Q: What does GLLB-SC give for SnPtS₃Se (Pm, No. 6) (remark: doubtful)?
A: The mean electron effective mass is 0.80 electron masses.

Q: What does r2SCAN+rVV10 give for a (110) surface slab of AuGaAl (approximately 11 Å thick, with Mg on the outermost Al sites)?
A: The density of states within about 0.2 eV of the Fermi level is 0.363 states/eV per atom.

Q: What does r2SCAN+D3(BJ) give for a sheet of delta-GaSe (P63mc) (3 layers)?
A: The hole mass (harmonic mean over directions) is 4.299 m_e.

Q: What does GGA-PBEsol give for the (101̄1) facet of ThCu₂ (P6/mmm, No. 191) (10.1 Å slab)?
A: The density of states within about 0.2 eV of the Fermi level is 0.831 states/eV per atom.

When SiO2 (amorphous) is measured, the electron affinity is 0.9 eV (300 K, approximate).
Q: What does LAK give for the (0001) surface of α-quartz SiO2 (P3221) (7.3 Å film)?
A: The electron affinity is 4.5 eV.

Task: estimate the GGA-PBEsol result for CuZr₂ (C2/m, No. 12).
Answer: mean distance from Zr to its 4 nearest neighbours 2.784 Å

Q: What does r²SCAN give for Sr at a substitutional site (Sr_Rb) in body-centered cubic Rb (1 out of 32)?
A: The substitution energy is 0.5 eV.

Task: estimate the HSE result for ordered AlSb₀.₅P₀.₅ (P4̄m2, No. 115).
Answer: calculated band gap 1.3 eV

When CrCl3 (2D monolayer of edge-sharing CrCl6 octahedra, R-3) is measured, the band gap is 2.68 eV (monolayer, film, 4.3 K, scanning tunnelling spectroscopy).
Q: What does HSE give for a 2D form of rhombohedral CrCl₃ (R3̄, No. 148) (2 layers thick)?
A: The calculated band gap is 3.7 eV.

Task: estimate the HSE06@PBE result for the (100) facet of polar orthorhombic ZrO₂ (7.9 Å slab).
Answer: ionization potential 8.5 eV

Task: estimate the SevenNet-l3i5+D3(BJ) (machine-learned potential) result for a neutral H interstitial in SnGeO4 (P2/c) (24-atom cell, from the pure elements).
Answer: formation energy 0.9 eV

Task: estimate the PBE+D3(BJ) result for a neutral Nb vacancy in MoNbS4 (P-6m2) (under -1.2% of biaxial strain in the (0001) plane, 24-atom cell, from the pure elements).
Answer: formation energy 5.6 eV